Calculated properties

Measurements on LiI (Fm-3m) find a highest zone-centre phonon of 144 cm⁻¹ (film, far-infrared transmission). When LiI (P-3m1) is calculated with vdW-DF2 (remark: without LO-TO splitting), the highest optical phonon frequency at Γ is 278 cm⁻¹. When Cu₃KSSe (P3m1, #156) is calculated with DFT-HSE06 (remark: without LO-TO splitting), the highest optical phonon frequency at Γ is 400 cm⁻¹. When PtCoY₂B (P4/mmm, #123) ((110) plane strained biaxially by +3%) is calculated with DFT-HSE06 (remark: without LO-TO splitting), the highest optical phonon frequency at Γ is 586 cm⁻¹. We ran revPBE0+SOC on MgTiF6 (R-3) (remark: without LO-TO splitting) and found that its highest optical phonon frequency at Γ is 668 cm⁻¹.